crystal & symmetry & functional & remark & ΔHf [eV per atom] & measured \\
\hline
MgZnO₂ & Pmn2₁ & r²SCAN+rVV10 & - & -2.28 & - \\
LiSrAlF₆ (lithium strontium hexafluoroaluminate) & P312 & PET-MAD-S 1.6 (machine-learned potential) & - & -3.89 & - \\
CoPt2NiV4 & Pm & SevenNet-0 (machine-learned potential) & - & -0.33 & - \\
C₂GeSi₅ & Cm & PBEsol & - & 0.43 & - \\
LaYAl₂O₆ & P-3m1 & PBEsol & - & -3.20 & - \\
KLaZr2O6 & Amm2 & AM05 & - & -3.26 & - \\
Fe₂PtNi & I4/mmm & PET-OMat-S (machine-learned potential) & - & -0.16 & - \\
AlB₅N₄P₂ & Cm & PET-OMAD-S (machine-learned potential) & - & -0.58 & - \\
In₃GaTe₂Se₂ & P3m1 & r²SCAN+D4 & doubtful: it includes the strain energy of another functional's geometry & -0.50 & - \\
Sn₂SSeTe₂ & C2/m & rSCAN & doubtful: it includes the strain energy of another functional's geometry & -0.25 & - \\
Zr₃TaC₄ & R-3m & r²SCAN+SOC & doubtful: it includes the strain energy of another functional's geometry & -1.00 & - \\
GaN (gallium mononitride) & P6₃/mmc & LDA & - & -0.35 & GaN (P63mc): formation enthalpy -130 kJ/mol (a quantity whose measured values have been debated) \\
Pb₃Hg₃Zn₂Se₈ & Cmm2 & PBE & - & -0.36 & - \\
BaRu₂P₂ & I4/mmm & SevenNet-0 (machine-learned potential) & - & -0.97 & - \\
HfWN₂ & Ama2 & PBEsol & doubtful: it includes the strain energy of another functional's geometry & -1.12 & - \\
Ti₂N₂S & Cmc2₁ & SevenNet-l3i5+D3(BJ) (machine-learned potential) & - & -1.28 & - \\